Calculated properties

compound	symmetry	case	observed	theory	remark	result
Tl₂AgBiCl₆	Fm3̄m, #225	-	-	LDA	-	computed bandgap energy 1.48 eV
In₆P₄SbAs	Cm, #8	under biaxial strain of -3% in the (010) plane	-	PBEsol	-	elastic strain energy 17.63 meV per atom; mean in-plane normal stress in the tension-positive convention -3.470 GPa
VMnGa	I4mm, #107	[001] axis strained uniaxially by +0.75%	-	r2SCAN	-	avg. transverse strain εT -0.222 %
gallium(II) sulfide	R3̄m, #166	+2.25% [112̄0]/[0001] shear strain	GaS (3R rhombohedral R-3m): highest zone-centre phonon = 362 cm⁻¹ (film, Raman)	HSE06+D3	without LO-TO splitting	top zone-centre optical mode 369 cm^-1
GaAl₃N₃As	Pm, #6	[100] axis strained uniaxially by +0.8%	-	PBEsol	-	mean atomic volume 13.2 Å3/atom
Ca4PNBr2	P2/m	-	-	r2SCAN+SOC	-	electron effective mass 0.51 m_e
AuCuSb	F4̄3m, #216	-	-	PBEsol	without LO-TO splitting	top zone-centre optical mode 154 cm^-1
Mo₃S₄Se₂	P3m1, #156	at the lattice parameters of Zr₃S₄Se₂	-	r2SCAN+rVV10	doubtful: two programs disagree under rVV10	average nearest-neighbor distance 2.509 Å; Mo-site bond length averaged over the 6 nearest neighbours 2.531 Å